Simulation summary

| Compound | Space group | Case | Theory | Result | expt. |
|---|---|---|---|---|---|
| α-HAlO2 | - | - | PBEsol | density 3.409 g/cm³; mean distance to the nearest neighbour 1.368 Å; lattice constant a 9.412 Å; lattice constant b 2.847 Å; lattice constant c 4.362 Å; mean distance from the Al site to its 6 nearest neighbours 1.917 Å | density 3.44 g/cm³ (diaspore, printed as specific gravity), a = 9.421, b = 2.845, c = 4.401 Å (diffraction, on the paper's own axes) |
| hexagonal Na3Sb | P63/mmc | on the lattice of Na3Bi | PBE | elastic constant C33 39.15 GPa; elastic constant C44 7.16 GPa; Poisson's ratio (Hill average) 0.235; longitudinal speed of sound in a polycrystal 3.372 km/s; transverse speed of sound in a polycrystal 1.984 km/s; elastic Debye temperature 207.2 K | - |
| AlNi | R-3m, #166 | - | AM05 | energy of formation -0.4 eV/atom | AlNi (B2, Pm-3m): formation enthalpy -120 kJ/mol |
| WMoS4 | P-6m2, #187 | - | GW (G0W0@LDA) | theoretical band gap 1.3 eV | WMoS4 (alloy, P63/mmc): band gap 1.4 eV (photoluminescence at ambient conditions) |
| Li4Mg2PbSn | R-3m, #166 | -3% uniaxial strain along [0001] | PBEsol | density of states within about 0.2 eV of the Fermi level 0.223 states/eV per atom | - |
| SrSc2Si2 | P4mm | - | PBE | energy of formation -0.3 eV/atom | - |
| GaAlN2 | Pmn2_1, #31 | +2.4% uniaxial strain along [100] | PBE | mean electron mass 0.24 m_e | - |
| Ti2NiAl5 | P2, #3 | at 8 GPa | PBEsol | longest distance from Ti to its first shell of neighbours 2.823 Å; change in volume -6.093 % | - |